DFT results

When InCl<sub>3</sub> (indium chloride) in C2/m, no. 12 is calculated with RPBE, the formation energy is -1.10 eV/atom. Experimentally, it has a formation enthalpy of -128.4 kcal/mol (298 K).

We ran DFT-PBE on monoclinic Ga<sub>2</sub>Se<sub>3</sub> and found that its formation energy is -0.59 eV/atom. Measurements on Ga2Se3 (phase not stated) find a formation enthalpy of -406 kJ/mol (298 K, emf cell).

When Heusler Pd<sub>2</sub>ZrSn is calculated with DFT (r2SCAN), the formation energy is -0.75 eV/atom.

When cubic spinel Ge<sub>3</sub>N<sub>4</sub> is calculated with DFT (r2SCAN), the formation energy is 0.01 eV/atom. In experiments on Ge3N4 (phase not stated), the formation enthalpy is -61.9 kJ/mol (298 K).

We ran HSEsol on HgCl<sub>2</sub> (mercury chloride) in Pnma, no. 62 and found that its formation energy is -0.73 eV/atom. Experiment gives it a formation enthalpy of -55 kcal/mol, or -0.795 eV/atom (HgCl2 type, 298 K).

When CuH (copper hydride) in P6<sub>3</sub>mc, no. 186 is calculated with optB88-vdW, the formation energy is 0.14 eV/atom. Experimentally, it has a formation enthalpy of 21 kJ/mol (298 K, standard heat of formation).

When chalcopyrite CdSnAs2 in I-42d is calculated with rev-vdW-DF2, the formation energy is -0.11 eV/atom. As measured, it has a formation enthalpy of -60.7 kJ/mol.

We ran vdW-DF3-opt2 on Cu<sub>2</sub>SnS<sub>3</sub> (copper tin sulfide) in Cc, no. 9 and found that its formation energy is -0.38 eV/atom. Measurements on it find a formation enthalpy of -263.8 kJ/mol (powder, measured enthalpy of 2CuS + SnS reaction).